compound	symmetry	system	observed	method	result
AsGe2Sn	No. 25	-	-	PBEsol	average volume per atom 20.9 Å^3/atom
ordered Mg0.25Cd0.25Zn0.5Te	No. 6	-	-	PET-OMAD-S+D3(BJ) (machine-learned potential)	average volume per atom 29.6 Å^3/atom
Co4Fe5Ni	No. 65	-	Co4Fe5Ni (alloy, Im-3m): saturation moment per atom 2.126 μB (300 K, VSM saturation at room temperature)	PBEsol	net magnetic moment μ 2.12 Bohr magnetons per atom
ordered Ge0.5Si0.5O2	No. 5	(001) plane strained biaxially by +0.8%	-	PBEsol	electron effective mass m* 0.58 mₑ
PbMgSeTe	R3m	-	-	AM05	orientationally averaged effective hole mass (harmonic average) 0.279 mₑ
CaO2SeTi	No. 38	under an applied pressure of 10 GPa	-	PBE	calculated minimum direct energy gap 1.930 eV
RuNbO4	Cmmm	+2% biaxial strain in the (001) plane, other dimensions held	-	PBEsol	average nearest-neighbor distance 2.020 Å; smallest first-neighbour distance of niobium 2.016 Å; longest Nb bond length in the first coordination shell 2.028 Å
IrNa4O6Ru	No. 5	under an applied pressure of 2 GPa	-	PBE0@PBE	net magnetic moment μ 0.25 Bohr magnetons per atom